* C18H18ClN3O4 (No. 1): r2SCAN+rVV10 shifted to the HSE06 gap n(0) 1.76, high-frequency dielectric constant 3.10, optical constant n at 589 nm 1.81, long-wavelength refractive-index anisotropy 0.275, birefringence value (Δn) at λ = 589 nm 0.332, Abbe number V_d 19
* BaCoZn2Ga (No. 123): r²SCAN electric field gradient V_zz at Ba 0.31 ×10²¹ V/m², (V_xx − V_yy)/V_zz at the Ba site 0.00, absolute value of the nuclear quadrupole coupling constant of barium 1.74 MHz, highest Ba NQR frequency 0.870 MHz, electric field gradient V_zz at Co 2.74 ×10²¹ V/m², (V_xx − V_yy)/V_zz at the Co site 0.00
* MgPdTeO6 (No. 163): r²SCAN m_e* (DOS) 8.4 m_0, effective density of states in the conduction band at room temperature 6.1e+20 cm^-3, energy separation between the two lowest conduction bands 0.03 eV, hole effective mass 3.4 m_0, effective hole mass for density of states calculations 12 m_0, valence band effective density of states N_v at room temperature 1.1e+21 cm^-3
* Hg3ZrSe2Br6 (No. 164): r2SCAN+rVV10 electric field gradient V_zz at Zr 0.62 ×10²¹ V/m², (V_xx − V_yy)/V_zz at the Zr site 0.00, absolute value of the nuclear quadrupole coupling constant of zirconium 2.66 MHz, highest Zr NQR frequency 0.798 MHz, electric field gradient V_zz at Se -13.4 ×10²¹ V/m², (V_xx − V_yy)/V_zz at the Se site 0.00
* Ca3Ga2N4 (C2/m): r2SCAN shifted to the HSE06 gap n(0) 2.31, high-frequency dielectric constant 5.32, optical constant n at 589 nm 2.47, long-wavelength refractive-index anisotropy 0.236, birefringence value (Δn) at λ = 589 nm 0.285, threshold energy for direct absorption of 1 per micrometer 2.35 eV
* HfZr5 (No. 65): r²SCAN electron population outside the atomic regions per formula unit 0.03
* CsMgNpF6 (Imma): r2SCAN+U cesium 5p occupation number per atom 5.9, centroid of the occupied Cs 5p PDOS (E_VBM = 0) -8.27 eV, neptunium 6d occupation number per atom 0.9, centroid of the occupied Np 6d PDOS (E_VBM = 0) -6.23 eV, neptunium 5f occupation number per atom 4.2, centroid of the occupied Np 5f PDOS (E_VBM = 0) -0.20 eV
* V12CrGe3 (Pmmm): r²SCAN DOS at the Fermi level 0.87 per eV per atom
* C10H8AgCuN5O8 (No. 2): r2SCAN+rVV10 absolute difference between majority- and minority-spin VBM energies 0.21 eV, width of the fully spin-polarized energy window above the CBM 0.20 eV
* Ba2PtAu6Zn (No. 12): r²SCAN computed E_gap 0.00 eV
* Ta2Co2RuIrZn2 (P-4m2): r²SCAN interband imaginary permittivity ε″ at 0.5 eV 21, interband imaginary permittivity ε″ at 0.75 eV 29, interband imaginary permittivity ε″ at 1 eV 25, interband imaginary permittivity ε″ at 1.25 eV 22, interband imaginary permittivity ε″ at 1.5 eV 20, interband imaginary permittivity ε″ at 2 eV 20
* RaV2F6 (No. 162): r2SCAN+U computed min. direct gap 2.15 eV, computed band gap including spin-orbit coupling 2.12 eV
* SrNiSn2 (R-3m): r²SCAN CIELAB lightness L* 68, a* (CIELAB colour) 6, CIELAB b* -2, chroma (C*_ab) 6
* CoW2Cl10 (Cc): r2SCAN+U+rVV10 elastic stiffness constant C44 5.6 GPa, elastic stiffness constant C55 5.9 GPa, elastic stiffness constant C66 11.2 GPa, elastic stiffness constant C15 -0.6 GPa, elastic stiffness constant C25 1.1 GPa, elastic stiffness constant C35 0.8 GPa
* YHf2P3 (No. 71): r²SCAN DOS at the Fermi level 0.32 per eV per atom
* Na2HgF4 (No. 141): r2SCAN shifted to the HSE06 gap threshold energy for direct absorption of 1 per micrometer 4.68 eV, computed excess of the optical onset over the energy gap 0.57 eV, threshold energy for direct absorption of 10 per micrometer 5.71 eV, 589 nm absorption coefficient due to k-conserving transitions 0.00 per μm, theoretical maximum power conversion efficiency of a 0.5 μm thick solar cell from direct absorption 0.0 %
* Y2GeTaN5 (Cmc21): r2SCAN with spin–orbit coupling bandgap (r2SCAN, SOC included) 0.62 eV
* La2Co2Al (No. 15): r²SCAN net spin moment 0.00 μB/atom
* MgPt2Cu (P4/mmm): r²SCAN elastic stiffness constant C11 247 GPa, elastic stiffness constant C12 146 GPa, elastic stiffness constant C13 144 GPa, elastic stiffness constant C33 204 GPa, elastic stiffness constant C44 90.6 GPa, elastic stiffness constant C66 111 GPa
* Mg2TiO4 (Pbam): r²SCAN G-modulus 104 GPa, Young modulus 257 GPa, Poisson ratio 0.23, ρ 3.74 g/cm3, inverse volume compressibility 159 GPa, elastic anisotropy (universal index) 0.53; vs experiment: Mg2TiO4 (cubic inverse spinel, Fd-3m): bulk modulus = 152 GPa (ultrasonic measurements); Mg2TiO4 (spinel, Fd-3m): density = 3.53 g/cm³ (X-ray density)
* Cu6AuZn12 (No. 148): r²SCAN interband imaginary permittivity ε″ at 0.5 eV 60, interband imaginary permittivity ε″ at 0.75 eV 15, interband imaginary permittivity ε″ at 1 eV 7.5, interband imaginary permittivity ε″ at 1.25 eV 6.2, interband imaginary permittivity ε″ at 1.5 eV 14, interband imaginary permittivity ε″ at 2 eV 18
* SmPtGe (No. 59): r²SCAN DOS at the Fermi level 0.30 per eV per atom
* Ca2PdAl7 (No. 115): r²SCAN E_f -0.38 eV per atom
* Na14Mg2S9 (No. 147): r²SCAN energy separation ΔE to the next valence band 0.00 eV
* Zr4Bi2AsP (No. 164): r²SCAN reflection dip wavelength λ_dip 520 nm, reflectivity at the dip wavelength 46 %
* Sc5CCl8 (No. 12): r²SCAN bulk modulus K 37 GPa
* Cu9Ga2Ge (No. 123): r²SCAN interband imaginary permittivity ε″ at 0.5 eV 51, interband imaginary permittivity ε″ at 0.75 eV 42, interband imaginary permittivity ε″ at 1 eV 19, interband imaginary permittivity ε″ at 1.25 eV 13, interband imaginary permittivity ε″ at 1.5 eV 15, interband imaginary permittivity ε″ at 2 eV 9.3
* NbRh5In4 (P4/mmm): r²SCAN indium 5p occupation number per atom 2.0, mean energy of the filled indium 5p states measured from the Fermi level -4.14 eV
* orthorhombic NbO(PO4): HSE computed E_gap 3.76 eV
* Y2Ir4CuGa3 (No. 115): r²SCAN electric field gradient V_zz at Y 2.59 ×10²¹ V/m², (V_xx − V_yy)/V_zz at the Y site 0.04, electric field gradient V_zz at Cu -1.95 ×10²¹ V/m², (V_xx − V_yy)/V_zz at the Cu site 0.00, absolute value of the nuclear quadrupole coupling constant of copper 10.4 MHz, highest Cu NQR frequency 5.19 MHz
* C6H8Cl2F3N3 (No. 63): r2SCAN+rVV10 ⟨q_Bader⟩(C) 0.54 e, ⟨q_Bader⟩(H) 0.49 e, ⟨q_Bader⟩(N) -1.22 e, ⟨q_Bader⟩(Cl) -0.75 e, ⟨q_Bader⟩(F) -0.67 e
* Sn4BiSb3 (No. 221): r2SCAN+rVV10 average interband ε₂ between 800 and 2500 nm 54